Within HSE, galena (PbS) (Fm-3m) is found to have a calculated minimum direct band gap of 0.984 eV. Experimentally, it has a smallest direct gap of 0.41 eV (rocksalt, 300 K). Within SevenNet-l3i5+D3(BJ) (machine-learned potential), a neutral Sn-on-Ge antisite defect (SnGe) (site 2 of 6) in trigonal ordered Sn0.25Ge0.75 (P3m1) (supercell size: 32 atoms, chemical potential limit: Ge-rich) is found to have a formation energy of -0.2 eV. Within HSE06+D3(BJ), a (110)-oriented slab of AlAs (t ≈ 10 Å, outermost As atoms replaced with P) is found to have a calculated minimum direct band gap of 1.953 eV. The (110) surface of stishovite (SiO2) (P42/mnm) (14.8 Å film) was studied in rVV10, where its calculated minimum direct band gap equals 3.789 eV. In experiments on bulk SiO2 (P42/mnm), the optical gap is 8.75 eV (single crystal, 290 K, optical absorption threshold). A sheet of Ga2TeSe (R3m) (3 layers) was studied in PBE+D3(BJ), where its cleavage energy equals 0.3 J m-2. As substituting for Te (next to 3 Sb) in a sheet of BiSbSTe2 (12.5% As) was studied in GGA-PBEsol (remark: doubtful: the k-mesh, or the interpolation on it, may be too coarse), where its WF equals 5.2 eV. Within PBE+D3(BJ), a 2D sheet of trigonal Hf3SeS5 (P31m) (1-layer) is found to have a ⟨dNN⟩ of 2.559 angstrom, a distance between the outermost atomic planes of 3.090 angstrom and a lattice parameter a of 6.293 angstrom. Within PET-OMat-S (machine-learned potential), monoclinic Na3Pb2 (C2/m) is found to have a volume of 32 Å^3/atom. hexagonal HfMoN2 (P-6m2) was studied in GGA-PBEsol, where its mean density of states in a window of roughly ±0.2 eV centred on EF equals 0.280 states/eV per atom, its average Fermi velocity equals 2.327 10⁵ m/s, its Voigt–Reuss–Hill shear modulus equals 194.9 GPa, its aggregate Young's modulus Y (VRH) equals 484.2 GPa, its C11 equals 550.6 GPa and its C12 equals 181.7 GPa. triclinic BaSr3In4O10 (P1) was studied in GGA-PBE, where its enthalpy of formation equals -2.1 eV per atom. Within GGA-PBEsol, cubic MoIr3 (Pm-3m) is found to have a calculated band gap of 0.0 eV. Within revTPSS, a neutral C vacancy defect (VC) (next to 4 W) in trigonal WSiC2 (P3m1) (32-atom supercell) is found to have a mean density of states in a window of roughly ±0.4 eV centred on EF of 0.294 states/eV per atom. Within PET-OMAD-S (machine-learned potential), a neutral C vacancy defect (VC) (site 1 of 3) in rhombohedral ordered Ta0.8Nb0.2C (R-3m) (40-atom simulation cell, with respect to the elemental phases) is found to have a formation energy of 0.2 eV. ZrTiN2 (Pmmn) was studied in WC, where its mean density of states in a window of roughly ±0.2 eV centred on EF equals 0.374 states/eV per atom. Within SCAN, monoclinic Bi2Sb2S3Te3 (Cm) (remark: doubtful: the gap is so narrow that the bands may be crossed or inverted) is found to have a calculated minimum direct band gap of 0.087 eV. Within PBE+D3, monoclinic ordered Ga0.375Al0.625Sb (Cm) is found to have a hole effective mass mh* harmonically averaged over directions of 0.106 m_0.